Calculated properties

Formula; Space group; Case; Method; Remark; Result; measured
Li2GaPTe; -; (110) film, about 10 Å thick (on the ordered crystal's own axes), with Cu for the outermost Li; DFT-PBE; -; WF 4.90 eV; -
Ba3SrTaNbO9; No. 156; -; PW91; -; calculated Eg 3.17 eV; -
MgYTl; No. 189; (10-10) slab, 19.6 Å film; DFT-PBE; -; surface energy per unit area 1.12 J m⁻²; -
wurtzite AlN; -; (10-10) slab, 16.2 Å film; DFT-PBE; doubtful: it includes the strain energy of another functional's geometry; surface energy per unit area 2.21 J m⁻²; -
WMo2S3Se3; No. 8; sheet, 2 layers; r2SCAN+D3(BJ); -; harmonic mean of the directional hole effective masses 1.180 m_0; -
Ga2AlN3; No. 71; (010) slab, 4.2 Å film; PBE0@PBE; -; calculated Eg 3.16 eV; Ga2AlN3 (alloy, P63mc): band gap 4.09 eV (film, photoluminescence peak)
SiGe3As4O2; No. 1; -; MACE-MPA-0 (machine-learned potential); -; bulk elastic modulus 28 GPa; -
WO3; No. 129; Nb on the W site, 25% Nb; PBEsol0; -; largest on-site spin moment 0.153 μB; -
CuPt-ordered GaAs0.5Sb0.5; -; Cd on the Ga site (next to 1 As and 3 Sb), 1 in 14; DFT-PBE; -; "lattice parameter along the a axis 4.229 Å; lattice parameter c 21.03 Å; doped-site bond distance d_avg, averaged over the 4 nearest neighbours 2.714 Å; change in average atomic volume 1.046 %"; -
Cu2Al3; No. 164; (0001) slab, 10.0 Å film; DFT-PBEsol; -; surface energy per unit area 1.38 J m⁻²; -
ordered W0.8Mo0.2N; No. 38; -; DFT-PBEsol; -; density of states within about 0.4 eV of the Fermi energy 0.511 states/eV per atom; -
GeS; No. 160; (11-20) slab, 15.0 Å film; DFT-PBE; -; electron affinity 4.12 eV; GeS (Pnma): electron affinity 4.11 eV (photoemission ionisation energy minus band gap)
NbRuCoAl; No. 99; -; LDA (VWN); -; calculated Eg 0.00 eV; -
CaAu2Cd; Fm-3m; (110) surface, 4.9 Å film; DFT-r2SCAN; -; WF 3.26 eV; -
Ga3AlAs3Sb; No. 156; Sn on the Ga site (site 3 of 3), 1 in 12; LAK; -; calculated E_LUMO − E_HOMO 0.000 eV; -
ordered In0.125Ga0.875Se; No. 6; Cl on the Se site (site 8 of 8), 12.5% Cl; PBE+D3(BJ); -; "lattice parameter along the a axis 6.623 Å; unit cell dimension b 3.796 Å; lattice parameter c 15.98 Å; doped-site bond distance d_avg, averaged over the 3 nearest neighbours 2.791 Å; change in average atomic volume -0.020 %"; -
GaSe; -; neutral antisite Ga on the Se sublattice in a sheet, 36-atom cell; PBEsol+D3(BJ); -; largest on-site spin moment 0.262 μB; -
In2GaAl2Sb5; No. 44; -; PET-OMat-S (machine-learned potential); -; volume 32.6 Å^3/atom; -
TiMoCoAl5; No. 123; neutral antisite Co on the Al sublattice (next to 8 Al and 4 Mo), 32-atom cell; DFT-PBE; -; "density of states within about 0.4 eV of the Fermi energy 0.845 states/eV per atom; spin polarization near EF -3.07 %; net spin magnetization integrated over the cell 3.228 μB; largest on-site spin moment 1.598 μB"; -
ordered Si1.75Ge1.25N4; No. 1; -; MACE-MPA-0 (machine-learned potential); -; bulk elastic modulus 189 GPa; -
ScNbB2; Pmn21; (100) surface, 4.7 Å film; PET-MAD-S 1.6 (machine-learned potential); -; surface energy per unit area 2.85 J m⁻²; -
CdCl2-type CdBr2; No. 166; sheet, 3 layers; MS2; -; electron affinity 3.89 eV; -
Ge2CO2; No. 119; sheet, 2 layers; HSE06@PBE; -; ionization potential 8.47 eV; -
GaAlO3; No. 148; (11-20) slab, 9.9 Å film; DFT-PBEsol; -; calculated Eg 2.10 eV; GaAlO3 (alloy, R-3c): band gap 6.45 eV (film, XPS energy-loss onset)
ordered Sn0.5Ge0.5; No. 216; (110) slab, 8.8 Å film, hydrogen-capped; DFT-PBE; -; "distance between the slab's top and bottom atomic planes, not counting H 6.485 Å; minimum interatomic distance excluding H atoms 2.661 Å"; -
vacancy-ordered double perovskite Cs2PbCl6; No. 225; -; r2SCAN+D3(BJ); -; calculated Eg 1.74 eV; -
In2Ga2PSb3; No. 5; -; DFT-r2SCAN; doubtful: it includes the strain energy of another functional's geometry; E_form -0.25 eV per atom; -
CuPt-type In0.5Al0.5P; -; neutral Al vacancy, 28-atom cell; DFT (LDA); -; "calculated maximum bandgap in the neighbourhood of the Fermi energy 0.795 eV; calculated E_LUMO − E_HOMO 0.000 eV"; In0.5Al0.5P (alloy, F-43m): smallest direct gap 2.61 eV (film, 6e+17 carriers per cm³, p-type cladding layer in laser structure, photoreflectance)
Pb3S2Se; No. 164; -; DFT (LDA); doubtful; "Voigt–Reuss–Hill shear modulus 34.16 GPa; E_VRH 86.51 GPa; elastic stiffness coefficient c11 105.6 GPa; elastic stiffness coefficient c12 31.64 GPa; elastic stiffness coefficient c13 48.38 GPa; elastic stiffness coefficient c33 87.10 GPa"; -
BiSbSeTe2; No. 160; sheet, 2 layers; PBE+D3(BJ); -; energy of cleavage 0.45 J m⁻²; -
SnGe3S2Te2; No. 6; -; DFT-PBE; -; θD^el 198.0 K; -
A15 Ta; -; (001) slab, 3.3 Å film; PBE+rVV10L; -; density of states within about 0.2 eV of the Fermi energy 1.878 states/eV per atom; -